Simulation summary

- La2MgZnS5 (Cmc21), at 300 K: r2SCAN meta-GGA frequency below which heat is carried in 100 nm grains (50%) 56 cm-1, frequency below which heat is carried in 100 nm grains (90%) 138 cm-1
- diamond-cubic germanium (No. 227): r2SCAN meta-GGA volume 23 Å³/atom [experimental value: volume 22.64 Å³/atom (298 K, diffraction)]
- SrMgIn₃ (No. 119): r2SCAN meta-GGA rms displacement along one axis at 298 K (Sr) 0.125 Å, rms displacement along one axis at 298 K (Mg) 0.126 Å, rms displacement along one axis at 298 K (In) 0.116 Å
- cubic dirubidium selenide: r2SCAN+rVV10 rms displacement along one axis at 0 K (Rb) 0.057 Å, rms displacement along one axis at 0 K (Se) 0.053 Å